{"formula": "D022 VPt3", "sg": "I4/mmm", "experimental value": "saturation moment per atom 0.025 μB (4.2 K, high-field magnetization to 150 kOe)", "xc": "optB88-vdW", "net magnetization [μB/atom]": 0.15}